Relaxed structures from a DFT study of Cr on Sb's site in Sb2Te3 (R-3m)

They can include metastable forms and reference structures, such as a clean host or a free molecule. Learned potentials proposed many of the starting structures, and made any amorphous part.

A periodic cell (CrSb19Te30, charge +3), relaxed in r2SCAN+rVV10 with forces of up to 0.17 eV/Å left:
50
Lattice="10.7161 -3.7122 0 -4.2864 2.4748 -10.3073 0 14.8487 0" pbc="T T T"
Te -2.184 6.195 -10.273
Te 2.137 6.167 -10.257
Te 0.009 9.913 -10.275
Te 4.279 9.893 -10.305
Te 0.207 2.304 -10.192
Te 6.415 6.185 -10.245
Te 2.172 13.865 -10.164
Te 4.049 2.401 -10.056
Cr 2.132 1.182 -8.683
Sb 6.357 1.235 -8.279
Sb -0.035 4.916 -8.316
Sb 2.154 8.631 -8.3
Sb -2.139 8.651 -8.286
Sb 6.445 8.672 -8.316
Sb 4.275 12.332 -8.337
Sb 0.041 12.358 -8.313
Sb -2.127 16.111 -8.35
Sb 4.236 4.958 -8.198
Te 3.939 0.124 -6.956
Te 0.316 15.045 -6.959
Te 2.063 3.313 -6.918
Te -2.178 3.702 -6.611
Te 6.414 3.715 -6.585
Te 0.018 7.354 -6.603
Te -2.116 11.196 -6.605
Te 2.126 11.161 -6.619
Te 6.426 11.207 -6.618
Te 4.297 7.494 -6.544
Te 6.416 -1.204 -3.756
Te 0.063 2.516 -3.652
Te 4.311 2.493 -3.667
Te 8.575 2.482 -3.664
Te 6.465 6.19 -3.68
Te -0.001 9.867 -3.662
Te 4.286 9.851 -3.738
Te 8.64 10.003 -3.713
Te 2.18 13.592 -3.718
Te 2.145 6.149 -3.62
Sb 6.428 8.63 -2.087
Sb 4.294 12.347 -2.061
Sb 8.59 -2.426 -2.029
Sb 2.136 1.213 -1.991
Sb 6.43 1.249 -2.034
Sb 0.029 12.371 -1.959
Sb 4.281 4.935 -1.872
Sb 0.022 5.016 -1.929
Sb 8.579 4.978 -1.926
Sb 2.119 8.674 -1.919
Te 10.706 -3.691 -0.02
Te 2.159 11.165 -0.009

A periodic cell (CrSb19Te30, charge +3, net moment 2 μB), relaxed in r2SCAN+rVV10:
50
Lattice="10.7161 -3.7122 0 -4.2864 2.4748 -10.3073 0 14.8487 0" pbc="T T T"
Te -2.169 6.209 -10.28
Te 2.132 6.163 -10.273
Te 6.429 6.2 -10.269
Te -0.005 9.878 -10.291
Te 4.284 9.892 -10.304
Te -2.128 13.632 -10.301
Te 0.134 2.378 -10.223
Te 4.145 2.402 -10.173
Te 2.16 13.755 -10.222
Cr 2.132 1.223 -8.592
Sb 4.267 12.391 -8.364
Sb 6.359 1.251 -8.284
Sb -0.026 4.891 -8.328
Sb 4.251 4.923 -8.265
Sb 2.129 8.64 -8.277
Sb -2.139 8.671 -8.259
Sb 6.435 8.694 -8.282
Sb 0.018 12.382 -8.32
Sb -2.132 16.091 -8.338
Te 4.04 0.112 -6.857
Te 2.087 3.411 -6.861
Te 0.21 14.954 -6.869
Te -2.168 3.684 -6.595
Te 6.391 3.735 -6.575
Te -0.007 7.401 -6.586
Te 4.267 7.466 -6.57
Te -2.134 11.21 -6.566
Te 2.14 11.17 -6.624
Te 6.442 11.18 -6.605
Te 6.416 -1.216 -3.757
Te 0.039 2.512 -3.659
Te 4.278 2.509 -3.67
Te 8.579 2.464 -3.682
Te 6.444 6.149 -3.691
Te 0.017 9.885 -3.662
Te 4.32 9.857 -3.726
Te 8.657 9.892 -3.746
Te 2.172 13.604 -3.703
Te 2.149 6.184 -3.63
Sb 6.485 8.619 -2.1
Sb 4.318 12.369 -2.064
Sb 8.577 -2.462 -2.023
Sb 2.133 1.257 -2.003
Sb 6.407 1.261 -2.02
Sb 0.017 5.017 -1.959
Sb 8.59 4.952 -1.969
Sb 4.27 4.955 -1.878
Sb 2.146 8.664 -1.911
Sb 0.028 12.373 -1.949
Te -0.006 0.036 -0.021

A periodic cell (CrSb19Te30, charge +1), relaxed in r2SCAN+rVV10 with forces of up to 0.11 eV/Å left:
50
Lattice="10.7161 -3.7122 0 -4.2864 2.4748 -10.3073 0 14.8487 0" pbc="T T T"
Te -2.171 6.205 -10.263
Te 2.13 6.174 -10.276
Te 6.431 6.19 -10.272
Te 0.177 2.347 -10.164
Te 2.131 13.865 -10.17
Te 4.05 2.382 -10.144
Cr 2.112 1.228 -8.559
Sb 0.034 12.38 -8.37
Sb 4.26 12.372 -8.401
Sb -2.148 16.109 -8.395
Sb 6.358 1.253 -8.331
Sb -0.033 4.927 -8.288
Sb 4.259 4.92 -8.266
Sb -2.13 8.691 -8.258
Sb 2.157 8.659 -8.297
Sb 6.438 8.679 -8.314
Te 0.251 15.01 -6.967
Te 3.953 0.154 -6.95
Te 2.094 3.35 -6.927
Te 6.413 11.219 -6.655
Te -2.213 3.712 -6.637
Te 6.391 3.71 -6.604
Te 0.011 7.399 -6.587
Te 4.268 7.457 -6.58
Te -2.138 11.233 -6.584
Te 2.126 11.183 -6.645
Te 6.414 -1.181 -3.758
Te 8.635 9.914 -3.778
Te 4.265 2.501 -3.659
Te 6.429 6.175 -3.666
Te 0.009 9.862 -3.681
Te 4.294 9.876 -3.723
Te 2.169 13.617 -3.727
Te 8.564 2.446 -3.641
Te 0.048 2.507 -3.647
Te 2.132 6.143 -3.619
Sb 8.567 -2.461 -2.054
Sb 6.445 8.662 -2.076
Sb 4.303 12.369 -2.058
Sb 2.14 1.243 -1.993
Sb 6.415 1.263 -1.984
Sb 0.012 12.369 -2.013
Sb 0.005 4.991 -1.903
Sb 4.275 4.972 -1.858
Sb 8.57 4.966 -1.937
Sb 2.126 8.655 -1.943
Te 10.678 -3.69 -0.029
Te 4.283 7.418 -0.001
Te 8.559 7.42 -0.012
Te 2.132 11.161 -0.025

A periodic cell (CrSb19Te30, charge +1, net moment 2 μB), relaxed in r2SCAN+rVV10 with forces of up to 0.11 eV/Å left:
50
Lattice="10.7161 -3.7122 0 -4.2864 2.4748 -10.3073 0 14.8487 0" pbc="T T T"
Te -2.164 6.203 -10.268
Te 2.141 6.167 -10.287
Te 6.427 6.198 -10.266
Te 0 9.88 -10.29
Te -2.146 13.632 -10.305
Te 0.121 2.388 -10.212
Te 4.142 2.4 -10.205
Te 2.161 13.759 -10.223
Cr 2.126 1.226 -8.588
Sb 6.357 1.232 -8.306
Sb -0.024 4.908 -8.303
Sb 4.257 4.91 -8.297
Sb 2.147 8.643 -8.299
Sb -2.135 8.66 -8.261
Sb 6.443 8.692 -8.277
Sb 0.038 12.386 -8.347
Sb 4.278 12.376 -8.348
Sb -2.117 16.096 -8.35
Te 4.033 0.114 -6.854
Te 2.098 3.41 -6.862
Te 0.213 14.957 -6.871
Te -2.174 3.706 -6.6
Te 6.395 3.722 -6.593
Te -0.002 7.41 -6.584
Te 4.264 7.435 -6.598
Te -2.129 11.209 -6.581
Te 2.125 11.165 -6.624
Te 6.421 11.187 -6.604
Te 6.422 -1.22 -3.758
Te 4.291 2.508 -3.669
Te 8.589 2.462 -3.662
Te 6.44 6.158 -3.676
Te 0.019 9.866 -3.668
Te 4.3 9.879 -3.705
Te 8.63 9.89 -3.741
Te 2.182 13.613 -3.706
Te 0.041 2.508 -3.644
Te 2.142 6.178 -3.627
Sb 6.457 8.627 -2.062
Sb 8.588 -2.467 -2.024
Sb 2.139 1.255 -1.991
Sb 6.423 1.262 -2.008
Sb 0.022 12.373 -1.984
Sb 4.306 12.38 -2.034
Sb 0.02 5.017 -1.922
Sb 4.271 4.951 -1.889
Sb 8.577 4.963 -1.935
Sb 2.145 8.68 -1.929
Te -0.005 0.022 -0.025
Te 8.569 7.421 -0.003

A periodic cell (CrSb19Te30, charge -1), relaxed in r2SCAN+rVV10:
50
Lattice="10.7161 -3.7122 0 -4.2864 2.4748 -10.3073 0 14.8487 0" pbc="T T T"
Te -2.161 6.196 -10.279
Te 2.142 6.185 -10.295
Te 6.42 6.191 -10.278
Te 0.156 2.371 -10.171
Te 4.079 2.388 -10.153
Te 2.14 13.82 -10.231
Cr 2.108 1.233 -8.587
Sb 6.373 1.225 -8.355
Sb 0.029 12.4 -8.352
Sb 4.264 12.408 -8.362
Sb -2.125 16.07 -8.374
Sb -0.016 4.911 -8.307
Sb 4.263 4.906 -8.253
Sb -2.117 8.677 -8.288
Sb 2.162 8.653 -8.314
Sb 6.448 8.7 -8.338
Te 2.093 3.31 -6.955
Te 0.234 15.013 -6.965
Te 3.958 0.204 -6.944
Te -2.193 3.71 -6.652
Te 6.417 3.712 -6.633
Te -0.002 7.421 -6.603
Te 4.262 7.439 -6.612
Te -2.129 11.242 -6.605
Te 2.131 11.194 -6.643
Te 6.402 11.205 -6.65
Te 6.433 -1.186 -3.738
Te 0.012 9.84 -3.69
Te 4.29 9.875 -3.704
Te 8.632 9.922 -3.744
Te 2.171 13.624 -3.72
Te 0.034 2.512 -3.612
Te 4.291 2.499 -3.646
Te 8.548 2.482 -3.635
Te 2.105 6.118 -3.599
Te 6.436 6.207 -3.644
Sb 4.312 12.376 -2.059
Sb 8.575 -2.472 -1.976
Sb 2.153 1.218 -1.999
Sb 6.394 1.266 -1.97
Sb 6.419 8.703 -2.043
Sb 0 12.36 -2.024
Sb -0.046 4.962 -1.902
Sb 8.532 4.976 -1.903
Sb 2.083 8.633 -1.935
Sb 4.256 4.986 -1.844
Te -0.016 14.856 -0.052
Te 4.298 7.431 -0.011
Te 8.576 7.448 -0.012
Te 2.14 11.149 -0.028

A periodic cell (CrSb19Te30, charge -1, net moment 4 μB), relaxed in r2SCAN+rVV10 with forces of up to 0.16 eV/Å left:
50
Lattice="10.7161 -3.7122 0 -4.2864 2.4748 -10.3073 0 14.8487 0" pbc="T T T"
Te -2.145 6.192 -10.282
Te 2.155 6.18 -10.296
Te 6.433 6.181 -10.295
Te 0.018 9.907 -10.302
Te 2.148 13.716 -10.292
Te 0.113 2.398 -10.219
Te 4.171 2.411 -10.21
Cr 2.101 1.229 -8.503
Sb 0.029 12.406 -8.351
Sb 4.264 12.407 -8.361
Sb 6.361 1.238 -8.32
Sb 0.028 4.904 -8.289
Sb 4.262 4.921 -8.284
Sb -2.12 8.662 -8.284
Sb 2.152 8.657 -8.313
Sb 6.444 8.673 -8.301
Sb -2.095 16.066 -8.343
Te 4.085 0.113 -6.806
Te 2.125 3.564 -6.792
Te 0.068 14.888 -6.795
Te -2.154 3.702 -6.615
Te 6.416 3.717 -6.6
Te -0.005 7.439 -6.599
Te 4.257 7.433 -6.605
Te -2.147 11.187 -6.6
Te 2.125 11.18 -6.63
Te 6.391 11.168 -6.649
Te 6.407 -1.223 -3.739
Te 0.056 2.509 -3.663
Te 8.616 2.458 -3.673
Te 6.464 6.147 -3.669
Te 0.034 9.872 -3.686
Te 4.292 9.864 -3.715
Te 8.624 9.926 -3.728
Te 2.16 13.62 -3.691
Te 4.323 2.485 -3.631
Te 2.149 6.123 -3.637
Sb 8.558 -2.472 -1.984
Sb 6.444 1.241 -1.987
Sb 2.118 1.27 -1.983
Sb 2.139 8.658 -1.967
Sb 6.457 8.679 -2.016
Sb -0.001 12.383 -2.01
Sb 4.28 12.372 -2.012
Sb 8.586 4.948 -1.918
Sb -0.013 4.972 -1.929
Sb 4.29 4.965 -1.904
Te -0.009 0.018 -0.047
Te 8.568 7.43 -0.014
Te 2.129 11.135 -0.024

A periodic cell (CrSb19Te30, net moment 3 μB), relaxed in r2SCAN+rVV10:
50
Lattice="10.7161 -3.7122 0 -4.2864 2.4748 -10.3073 0 14.8487 0" pbc="T T T"
Te -2.168 6.204 -10.272
Te 2.136 6.177 -10.291
Te 6.423 6.193 -10.276
Te -0.005 9.895 -10.296
Te 2.144 13.761 -10.255
Te 0.11 2.399 -10.235
Te 4.13 2.403 -10.214
Cr 2.11 1.228 -8.61
Sb 0.029 12.398 -8.356
Sb 4.266 12.392 -8.371
Sb -2.124 16.101 -8.361
Sb 6.358 1.241 -8.322
Sb -0.018 4.91 -8.321
Sb 4.268 4.917 -8.319
Sb -2.124 8.666 -8.272
Sb 2.148 8.659 -8.308
Sb 6.436 8.699 -8.3
Te 4.02 0.136 -6.872
Te 2.105 3.412 -6.882
Te 0.187 14.966 -6.884
Te -2.184 3.718 -6.615
Te 6.397 3.719 -6.611
Te 0.003 7.406 -6.6
Te 4.262 7.43 -6.619
Te -2.139 11.217 -6.597
Te 2.121 11.175 -6.633
Te 6.405 11.194 -6.628
Te 6.41 -1.208 -3.759
Te 0.033 2.505 -3.651
Te 4.284 2.511 -3.66
Te 8.588 2.47 -3.655
Te 6.437 6.163 -3.668
Te 0.009 9.869 -3.669
Te 4.279 9.88 -3.706
Te 8.61 9.91 -3.738
Te 2.148 13.625 -3.711
Te 2.14 6.164 -3.634
Sb 6.435 8.643 -2.056
Sb 4.276 12.385 -2.051
Sb 8.571 -2.465 -2.021
Sb 2.116 1.257 -1.986
Sb 6.412 1.267 -1.994
Sb -0.003 12.377 -1.988
Sb 0.007 5.01 -1.925
Sb 4.262 4.954 -1.885
Sb 8.568 4.962 -1.924
Sb 2.126 8.68 -1.934
Te 10.699 -3.69 -0.036
Te 8.557 7.431 -0.01
Te 2.132 11.165 -0.016

A periodic cell (CrSb37Te57, net moment 3 μB), relaxed in r2SCAN+rVV10:
95
Lattice="-4.2864 9.8991 -10.3073 -15.0026 3.7122 0 -4.2864 12.3739 10.3073" pbc="T T T"
Sb -12.868 12.372 -8.353
Sb -17.154 12.369 -8.342
Sb -8.58 12.375 -8.35
Te -4.285 7.422 -6.666
Te -14.995 11.135 -6.671
Te -10.711 11.136 -6.668
Te -6.432 11.141 -6.666
Te -17.142 14.853 -6.666
Te -12.846 14.854 -6.683
Te -8.571 14.856 -6.666
Te -10.717 6.191 -3.657
Te -6.425 6.196 -3.654
Te -17.144 9.906 -3.663
Te -8.559 9.904 -3.653
Te -4.295 9.904 -3.673
Te -6.428 13.627 -3.655
Te -12.851 17.324 -3.695
Te -12.85 9.908 -3.65
Te -15.001 13.609 -3.648
Te -10.697 13.609 -3.636
Te -17.154 17.317 -3.643
Te -8.562 17.33 -3.648
Sb -12.853 4.964 -1.977
Sb -8.563 4.96 -1.966
Sb -4.274 4.954 -1.982
Sb -14.984 8.67 -1.971
Sb -10.697 8.67 -1.968
Sb -6.41 8.674 -1.971
Sb -17.136 12.374 -1.991
Sb -8.58 12.397 -1.995
Sb -19.294 16.096 -1.984
Sb -14.992 16.094 -1.98
Sb -6.416 16.11 -1.955
Sb -17.147 19.813 -1.958
Sb -12.852 19.819 -1.972
Sb -8.562 19.812 -1.971
Sb -12.853 12.37 -1.938
Sb -10.692 16.11 -1.941
Te -15.002 3.721 0.001
Te -10.716 3.719 -0.008
Te -6.427 3.718 -0.016
Te -2.142 3.72 -0.012
Te -12.856 7.432 -0.011
Te -8.568 7.428 -0.009
Te -15.007 11.139 -0.018
Te -10.71 11.14 -0.012
Te -12.853 14.844 0.001
Te -8.576 14.841 -0.005
Te -19.289 18.554 -0.01
Te -15.008 18.569 -0.007
Te -10.72 18.562 0.004
Te -21.436 22.277 0.001
Te -17.151 22.276 -0.008
Te -12.867 22.271 -0.003
Te -4.289 7.583 0.079
Te -6.295 11.047 0.086
Te -17.265 14.782 0.071
Cr -4.294 9.892 1.687
Sb -6.421 6.202 1.949
Sb -17.182 9.925 1.943
Sb -15.016 6.192 1.962
Sb -10.724 6.187 1.956
Sb -12.874 9.903 1.963
Sb -8.553 9.895 1.952
Sb -15.049 13.602 1.963
Sb -10.735 13.598 1.973
Sb -6.425 13.555 1.956
Sb -17.172 17.297 1.963
Sb -12.885 17.312 1.959
Sb -8.58 17.305 1.964
Sb -19.308 21.015 1.962
Sb -15.021 21.02 1.968
Sb -10.729 21.029 1.962
Te -6.221 8.773 3.437
Te -17.389 12.511 3.396
Te -19.288 15.799 3.39
Te -15.018 8.693 3.632
Te -10.707 8.671 3.623
Te -8.571 12.367 3.65
Te -15.018 16.074 3.647
Te -10.725 16.087 3.644
Te -6.42 16.061 3.64
Te -12.86 19.794 3.646
Te -12.88 12.369 3.657
Te -17.164 19.785 3.653
Te -19.293 18.558 6.65
Te -15.01 11.15 6.662
Te -10.718 11.145 6.652
Te -6.425 11.16 6.662
Te -17.16 14.856 6.652
Te -12.865 14.852 6.657
Te -8.576 14.89 6.679
Sb -15.005 13.63 8.336
Sb -10.725 13.617 8.352
Sb -6.407 13.627 8.357

A periodic cell (CrSb37Te57, net moment 3 μB), relaxed in r2SCAN+rVV10:
95
Lattice="-4.2864 9.8991 -10.3073 -15.0026 3.7122 0 -4.2864 12.3739 10.3073" pbc="T T T"
Sb -17.143 12.376 -8.32
Sb -12.86 12.385 -8.328
Sb -8.578 12.384 -8.331
Te -4.288 7.423 -6.629
Te -15 11.137 -6.628
Te -10.718 11.136 -6.633
Te -6.436 11.148 -6.629
Te -17.151 14.858 -6.623
Te -12.849 14.874 -6.627
Te -8.573 14.867 -6.63
Te -10.714 6.19 -3.69
Te -6.428 6.194 -3.69
Te -17.141 9.909 -3.693
Te -12.853 9.904 -3.691
Te -8.564 9.9 -3.689
Te -4.283 9.901 -3.708
Te -14.99 13.609 -3.689
Te -10.689 13.609 -3.678
Te -6.42 13.616 -3.69
Te -17.144 17.319 -3.695
Te -12.857 17.32 -3.673
Te -8.58 17.331 -3.684
Sb -4.284 4.933 -2.017
Sb -12.856 4.954 -1.994
Sb -8.573 4.951 -1.981
Sb -14.992 8.659 -1.993
Sb -10.714 8.667 -1.983
Sb -6.422 8.667 -1.992
Sb -17.139 12.379 -1.998
Sb -12.856 12.363 -1.954
Sb -8.588 12.391 -2.017
Sb -19.287 16.088 -1.998
Sb -14.976 16.102 -2.021
Sb -6.433 16.103 -1.979
Sb -17.151 19.808 -1.988
Sb -12.865 19.818 -1.978
Sb -8.572 19.805 -1.991
Sb -10.697 16.096 -1.945
Te -15.003 3.718 0.002
Te -10.714 3.718 -0.003
Te -6.426 3.718 -0.016
Te -2.146 3.718 -0.016
Te -12.857 7.432 -0.009
Te -8.57 7.428 -0.01
Te -15.002 11.136 -0.019
Te -10.71 11.143 -0.012
Te -8.574 14.84 -0.003
Te -12.862 14.851 -0.007
Te -19.289 18.56 -0.017
Te -15.008 18.558 -0.016
Te -10.721 18.561 0.004
Te -21.436 22.277 -0.001
Te -17.153 22.277 -0.01
Te -12.867 22.276 0.005
Te -4.285 7.588 0.085
Te -6.292 11.059 0.086
Te -17.279 14.774 0.082
Cr -4.292 9.902 1.717
Sb -15.01 6.202 1.977
Sb -10.716 6.197 1.984
Sb -6.413 6.222 1.965
Sb -17.171 9.931 1.968
Sb -12.859 9.907 1.989
Sb -8.536 9.896 1.974
Sb -15.048 13.614 1.968
Sb -10.73 13.605 1.984
Sb -6.415 13.566 1.97
Sb -17.166 17.29 1.963
Sb -12.873 17.317 1.977
Sb -8.573 17.31 1.978
Sb -19.301 21.016 1.985
Sb -15.02 21.021 1.979
Sb -10.722 21.039 1.984
Te -6.213 8.788 3.437
Te -17.373 12.502 3.437
Te -19.29 15.827 3.435
Te -15.015 8.69 3.679
Te -10.698 8.668 3.683
Te -12.891 12.379 3.683
Te -8.569 12.369 3.681
Te -15.025 16.078 3.678
Te -10.723 16.085 3.68
Te -6.422 16.061 3.678
Te -17.168 19.771 3.682
Te -12.87 19.798 3.68
Te -15.021 11.149 6.612
Te -10.713 11.147 6.613
Te -6.433 11.135 6.619
Te -17.155 14.852 6.611
Te -12.859 14.85 6.617
Te -8.57 14.87 6.632
Te -19.289 18.542 6.613
Sb -15.011 13.622 8.314
Sb -10.734 13.613 8.342
Sb -6.414 13.608 8.342

A periodic cell (CrSb19Te30, net moment 3 μB), relaxed in HSE06 with forces of up to 0.11 eV/Å left:
50
Lattice="10.7161 -3.7122 0 -4.2864 2.4748 -10.3073 0 14.8487 0" pbc="T T T"
Te -2.161 6.205 -10.284
Te 2.135 6.178 -10.303
Te 6.422 6.19 -10.289
Te -0.007 9.897 -10.301
Te 2.145 13.746 -10.253
Te 0.1 2.406 -10.226
Te 4.144 2.413 -10.214
Cr 2.119 1.221 -8.64
Sb 0.03 12.401 -8.364
Sb 4.264 12.402 -8.381
Sb -2.12 16.093 -8.368
Sb 6.349 1.234 -8.33
Sb -0.01 4.907 -8.325
Sb 4.262 4.914 -8.328
Sb -2.122 8.666 -8.298
Sb 2.145 8.654 -8.324
Sb 6.443 8.693 -8.313
Te 4.029 0.125 -6.899
Te 2.105 3.424 -6.931
Te 0.181 14.964 -6.928
Te -2.183 3.71 -6.658
Te 6.402 3.719 -6.66
Te 4.264 7.438 -6.666
Te 2.126 11.176 -6.684
Te 6.395 11.18 -6.682
Te -0.007 7.421 -6.643
Te -2.138 11.205 -6.646
Te 6.425 -1.219 -3.714
Te 4.279 9.886 -3.672
Te 8.587 9.902 -3.677
Te 2.152 13.611 -3.655
Te 0.025 2.502 -3.595
Te 4.298 2.51 -3.597
Te 8.583 2.475 -3.619
Te 2.126 6.172 -3.571
Te 6.448 6.186 -3.627
Te 0.01 9.875 -3.621
Sb 8.566 -2.471 -1.999
Sb 2.111 1.256 -1.983
Sb 6.416 1.257 -1.984
Sb 6.423 8.643 -2.037
Sb -0.007 12.381 -1.974
Sb 4.284 12.386 -2.033
Sb 0.003 5.021 -1.924
Sb 4.265 4.968 -1.877
Sb 8.57 4.967 -1.914
Sb 2.129 8.692 -1.923
Te 10.698 -3.691 -0.036
Te 8.561 7.435 -0.009
Te 2.128 11.158 -0.019

A periodic cell (CrSb19Te30, charge +3), relaxed in HSE06:
50
Lattice="10.7161 -3.7122 0 -4.2864 2.4748 -10.3073 0 14.8487 0" pbc="T T T"
Te -2.162 6.196 -10.271
Te 2.13 6.166 -10.257
Te 6.426 6.21 -10.27
Te 0.001 9.89 -10.274
Te 4.282 9.906 -10.301
Te 0.185 2.324 -10.179
Te 2.183 13.822 -10.151
Te 4.04 2.391 -10.079
Cr 2.138 1.197 -8.666
Sb -2.134 16.103 -8.394
Sb 6.343 1.241 -8.292
Sb -0.013 4.897 -8.31
Sb 2.139 8.616 -8.305
Sb -2.132 8.652 -8.316
Sb 6.445 8.691 -8.323
Sb 0.044 12.348 -8.345
Sb 4.277 12.361 -8.321
Sb 4.247 4.924 -8.217
Te 3.97 0.136 -6.955
Te 0.289 15.012 -7.018
Te 2.099 3.339 -6.933
Te -2.186 3.664 -6.672
Te 6.416 3.728 -6.612
Te -0.02 7.395 -6.626
Te 4.285 7.493 -6.59
Te -2.102 11.196 -6.642
Te 2.115 11.189 -6.645
Te 6.456 11.174 -6.645
Te 6.418 -1.219 -3.728
Te 6.451 6.192 -3.65
Te 4.295 9.86 -3.733
Te 8.642 9.927 -3.676
Te 2.208 13.582 -3.667
Te 0.046 2.505 -3.607
Te 4.293 2.525 -3.63
Te 8.569 2.479 -3.629
Te 2.122 6.192 -3.565
Te 0.006 9.875 -3.623
Sb 6.445 8.626 -2.095
Sb 8.58 -2.461 -2.029
Sb 2.135 1.232 -2.002
Sb 6.412 1.251 -2.045
Sb 4.332 12.358 -2.031
Sb 0.024 5.028 -1.93
Sb 8.583 4.989 -1.923
Sb 2.122 8.694 -1.905
Sb 0.035 12.378 -1.931
Sb 4.266 4.939 -1.844
Te 10.699 -3.675 -0.006
Te 2.139 11.147 -0.009

A periodic cell (CrSb19Te30, charge +1), relaxed in HSE06:
50
Lattice="10.7161 -3.7122 0 -4.2864 2.4748 -10.3073 0 14.8487 0" pbc="T T T"
Te -2.163 6.2 -10.281
Te 2.131 6.172 -10.298
Te 6.417 6.197 -10.274
Te -0.012 9.894 -10.304
Te 0.175 2.358 -10.167
Te 4.073 2.395 -10.175
Te 2.149 13.845 -10.168
Cr 2.116 1.223 -8.607
Sb 0.059 12.398 -8.365
Sb 4.273 12.37 -8.398
Sb -2.122 16.122 -8.388
Sb 6.335 1.234 -8.329
Sb -0.055 4.913 -8.312
Sb 4.255 4.893 -8.293
Sb 2.161 8.641 -8.315
Sb -2.134 8.676 -8.283
Sb 6.444 8.692 -8.311
Te 3.958 0.136 -6.982
Te 2.085 3.373 -6.966
Te 0.24 14.988 -6.968
Te 2.132 11.164 -6.682
Te 6.393 11.208 -6.678
Te -2.213 3.715 -6.637
Te 6.393 3.71 -6.636
Te -0.002 7.394 -6.633
Te 4.275 7.45 -6.637
Te -2.133 11.213 -6.631
Te 6.422 -1.207 -3.723
Te 4.275 9.903 -3.679
Te 8.599 9.908 -3.725
Te 2.182 13.597 -3.68
Te 0.042 2.496 -3.603
Te 4.274 2.517 -3.639
Te 8.585 2.452 -3.625
Te 2.121 6.176 -3.575
Te 6.438 6.185 -3.631
Te -0.004 9.876 -3.642
Sb 6.431 8.648 -2.072
Sb 8.576 -2.47 -2.032
Sb 2.145 1.251 -2.005
Sb 6.42 1.268 -1.994
Sb 0.009 12.377 -1.993
Sb 4.303 12.388 -2.026
Sb 0.02 5.021 -1.898
Sb 8.574 4.968 -1.919
Sb 2.12 8.686 -1.921
Sb 4.27 4.97 -1.847
Te 10.685 -3.694 -0.024
Te 8.558 7.427 -0.011
Te 2.122 11.165 -0.015

A periodic cell (CrSb19Te30, charge -1, net moment 4 μB), relaxed in HSE06:
50
Lattice="10.7161 -3.7122 0 -4.2864 2.4748 -10.3073 0 14.8487 0" pbc="T T T"
Te -2.142 6.195 -10.298
Te 2.153 6.181 -10.298
Te 0.135 2.395 -10.189
Te 4.221 2.441 -10.243
Cr 2.118 1.238 -8.535
Sb 4.267 12.405 -8.376
Sb 6.357 1.232 -8.342
Sb 0.027 4.896 -8.284
Sb 4.247 4.92 -8.299
Sb -2.139 8.652 -8.324
Sb 2.143 8.659 -8.345
Sb 6.432 8.681 -8.333
Sb 0.009 12.405 -8.349
Sb -2.077 16.067 -8.334
Te 4.079 0.106 -6.871
Te 2.132 3.617 -6.775
Te 0.087 14.877 -6.816
Te 4.265 7.442 -6.665
Te -2.156 11.175 -6.662
Te 2.126 11.177 -6.679
Te 6.392 11.157 -6.683
Te -2.148 3.694 -6.636
Te 6.406 3.713 -6.644
Te -0.018 7.447 -6.646
Te 6.441 -1.232 -3.682
Te 4.297 9.896 -3.658
Te 8.6 9.915 -3.662
Te 2.164 13.615 -3.652
Te 8.598 2.444 -3.631
Te 0.057 2.477 -3.603
Te 4.313 2.472 -3.609
Te 2.156 6.18 -3.605
Te 6.449 6.154 -3.645
Te 0.019 9.883 -3.646
Sb 6.441 1.247 -1.976
Sb 2.129 1.267 -1.959
Sb 6.44 8.677 -1.983
Sb 0.003 12.385 -1.983
Sb 4.293 12.369 -2.001
Sb 8.58 -2.486 -1.943
Sb 0.002 4.982 -1.901
Sb 4.283 4.97 -1.905
Sb 8.563 4.959 -1.937
Sb 2.124 8.66 -1.941
Te -0.002 0.011 -0.026
Te 0.003 7.432 -0.006
Te 4.287 7.412 -0.001
Te 8.564 7.418 -0.022
Te 2.138 11.154 -0.013
Te 6.438 11.173 -0.023

A periodic cell (CrSb19Te30, charge +3, net moment 2 μB), relaxed in HSE06:
50
Lattice="10.7161 -3.7122 0 -4.2864 2.4748 -10.3073 0 14.8487 0" pbc="T T T"
Te -2.164 6.216 -10.291
Te 2.136 6.163 -10.286
Te 6.435 6.207 -10.284
Te -0.015 9.878 -10.3
Te 4.289 9.895 -10.304
Te -2.132 13.631 -10.296
Te 0.125 2.383 -10.211
Te 4.157 2.412 -10.179
Te 2.159 13.731 -10.217
Cr 2.139 1.209 -8.599
Sb 4.27 12.398 -8.374
Sb 6.353 1.241 -8.294
Sb -0.018 4.884 -8.341
Sb 4.245 4.914 -8.273
Sb 2.129 8.634 -8.291
Sb -2.135 8.671 -8.278
Sb 6.437 8.696 -8.29
Sb 0.011 12.38 -8.315
Sb -2.133 16.089 -8.338
Te 4.076 0.092 -6.873
Te 2.09 3.443 -6.904
Te 0.175 14.934 -6.903
Te 2.151 11.162 -6.66
Te -2.151 3.678 -6.626
Te 6.394 3.729 -6.617
Te -0.006 7.405 -6.628
Te 4.264 7.475 -6.613
Te -2.15 11.191 -6.594
Te 6.44 11.161 -6.634
Te 6.436 -1.232 -3.724
Te 8.577 2.474 -3.656
Te 6.434 6.171 -3.668
Te 4.321 9.87 -3.71
Te 8.639 9.877 -3.702
Te 2.167 13.602 -3.66
Te 0.031 2.505 -3.623
Te 4.274 2.514 -3.626
Te 2.152 6.204 -3.585
Te 0.016 9.902 -3.622
Sb 6.474 8.622 -2.093
Sb 4.323 12.37 -2.056
Sb 8.581 -2.469 -1.999
Sb 2.13 1.264 -1.996
Sb 6.408 1.258 -2.019
Sb 0.022 5.032 -1.959
Sb 8.592 4.957 -1.968
Sb 4.266 4.965 -1.856
Sb 2.151 8.674 -1.896
Sb 0.024 12.372 -1.928
Te -0.007 0.035 -0.016
